[LDA] Cu3AsS4 [I-42m], at 1.5 GPa: density of states within about 0.2 eV of the Fermi level = 0.108 states/eV per atom
[PBEsol] Cd2SnGeP4 [Ama2]: energy of formation = 0.0 eV per atom
[vdW-DF2] Ta2Ni2GeSi [Pmc2_1]: volume = 15 Å³ per atom
[HSE12s] CH2N4 [P1]: calculated smallest direct gap = 6.956 eV
[PBEsol] GaCuS2 [R-3m]: volume = 19 Å³ per atom [experiment: GaCuS2 (I-42d): volume = 18.72 Å³/atom (diffraction)]
[r2SCAN] Ta4RhSn [I422]: lowest optical phonon at the zone centre (negative if imaginary) = 48.45 cm⁻¹
[MACE-MPA-0 (machine-learned potential)] CdIn2O4 [P-42m]: bulk modulus = 58 GPa
[r2SCAN] BaFeSbO6 [P312], ferromagnetic (0001) sheets with alternating magnetization: largest spin moment on one atom = 2.546 μB, energy relative to the ferromagnetic start = -0.91 meV per Fe atom